Benchmark for gillespite-type BaCrSi4O10

Volume: calculated: r2SCAN+U 14.4 Å³/atom | lab: 14.23 Å³/atom (diffraction)